Calculated properties

Within SCAN, AlC2Hf2Zr3 [P3m1, trigonal] (fixed Zr3Ta2AlC2 cell) is found to have a density of electronic states g(E) within roughly 0.2 eV on either side of the Fermi level of 0.363 states/eV per atom.
Experiment gives OSr (Fm-3m) a volume of 17.01 Å³/atom (diffraction). rock-salt OSr was studied in PET-OMat-S (machine-learned potential), where its cell volume per atom equals 18 Å³ per atom.
Al [P6/mmm, hexagonal] was studied in HSE06, where its softest optical mode frequency at q = 0 (negative if unstable) equals -79.22 cm-1.
Within RPA@r2SCAN, B4N3P [Cm] is found to have a formation energy per atom of -0.7 eV/atom.
Within HISS, InLu2Zr [P4/mmm, tetragonal] is found to have a compression modulus of 69 GPa.
Within LDA, GaY3Zn2 [P4/mmm, tetragonal] is found to have a cell volume per atom of 21 Å³ per atom.
Within SevenNet-l3i5 (machine-learned potential), Al4As2InP3 [Imm2, orthorhombic] (-1.2% isotropic strain within the (001) plane) (remark: without LO-TO splitting) is found to have a highest-frequency Γ mode without LO–TO splitting of 425 cm-1.
BaSe3 [P4/mbm, tetragonal] was studied in rev-vdW-DF2, where its softest optical mode frequency at q = 0 (negative if unstable) equals -82.85 cm-1.
HfHgLaSb3 [P2_1/m, monoclinic] was studied in HSE06, where its formation energy per atom equals -0.7 eV/atom.
CdCu2O4Si [C2/m, monoclinic] (fixed Cu2ZnSiO4 cell) was studied in HSE06, where its calculated Eg equals 2.5 eV.
Within r²SCAN, GeS5Sr4 [I4, tetragonal] (under 4 GPa pressure) is found to have a cell volume per atom of 25 Å³ per atom.
Within PET-OMAD-S (machine-learned potential), Mg3HfZr2Ir3Al3 [Imm2] is found to have a cell volume per atom of 16 Å³ per atom.